According to DFT (PBEsol), monoclinic MoNbCN (C2) (ε_biax = -1% in the (001) plane) has a mean atomic volume of 10.3 A^3/atom.
According to DFT (PBEsol), orthorhombic Zn2Ta (Cmmm) (+1.6% [001] uniaxial strain) has a mean atomic volume of 15.1 A^3/atom.
According to DFT (PBEsol), tetragonal RuCePO (P4/nmm) (15 GPa) has a mean atomic volume of 14.2 A^3/atom.
At the PET-MAD-S 1.6 (machine-learned potential) level, ScInN2 (R-3m) (+4.5% uniaxial strain along [1-100]) shows a mean atomic volume of 12.2 A^3/atom.
At the DFT (PBE) level, monoclinic In6Se7 (P21/m) (+1% [100] uniaxial strain) shows a mean atomic volume of 27.3 A^3/atom. In experiments on unstrained In6Se7 (P21), the volume is 25.55 Å³/atom (diffraction).
According to DFT (PBE), orthorhombic Zn3Cd2O5 (Immm) (4 GPa) has a mean atomic volume of 11.8 A^3/atom.
At the GFN1-xTB (tight binding) level, monoclinic Ti3GeO8 (Cm) (ε_biax = +3% in the (100) plane) (remark: doubtful: it relaxed to a cell whose proportions differ from the given one's by over 8%) shows a mean atomic volume of 10.6 A^3/atom.
According to DFT (PBEsol), BaSrTi2O6 (Fm-3m) (remark: doubtful: the cells may differ in a second way, such as a distortion that only some of them made, so their differences needn't come from the stated change) has a mean atomic volume of 12.2 A^3/atom.
According to MACE-MPA-0 (machine-learned potential), Mg4HfSiO8 (C2/m) (at 12 GPa) has a mean atomic volume of 10.3 A^3/atom.
According to PET-MAD-S 1.6+D3(BJ) (machine-learned potential), rhombohedral BiSbI6 (R3) has a mean atomic volume of 41.6 A^3/atom.
According to CHGNet 0.3.0 (machine-learned potential), CuPt-ordered InGaAs2 (R3m) has a mean atomic volume of 26.6 A^3/atom.
According to rev-vdW-DF2, trigonal CdGeSb2Te5 (P3m1) (ε_biax = -1.5% in the (0001) plane) has a mean atomic volume of 29.9 A^3/atom.